Computed values

crystal, space group, case, theory, remark, volume [Å³ per atom], experiment
ordered Al0.5Ga0.5P0.25Sb0.75, "Amm2, orthorhombic", at 1 GPa, DFT-PBEsol, -, 26.2, -
Mg3ZnSi2O8, R-3m, +1.6% biaxial strain in the (0001) plane, SevenNet-0 (machine-learned potential), -, 10.0, -
AgCu2Pt, "R-3m, rhombohedral", -1.6% uniaxial strain along [0001], PET-OMAD-S (machine-learned potential), -, 13.7, -
vanadium dioxide, "I4/m, tetragonal", -, PET-OMat-S (machine-learned potential), doubtful: it relaxed to a cell whose proportions differ from the given one's by over 8%, 12.7, VO2 (P21/c): volume = 9.84 Å³/atom (diffraction)